Calculated properties

[PBEsol] B2Ba2MnO6 (#12), AFM, alternating (001) planes: largest spin moment on one atom = 4.112 μB, energy relative to the ferromagnetic start = -2.10 meV per Mn atom
[r²SCAN] CrF6Zn (#148): largest spin moment on one atom = 1.732 μB
[HSE06] double perovskite CrO6SbSr2 (#12), 120-degree spiral spin configuration: largest spin moment on one atom = 2.818 μB, energy relative to the parallel start = 1.461 meV per Cr atom; vs measured: CrO6SbSr2 (P-1): ordered moment = 2.368 μB (for Cr, 2 K, neutron powder diffraction)
[HSE06] MnCu2TeO6 (R3): largest spin moment on one atom = 3.473 μB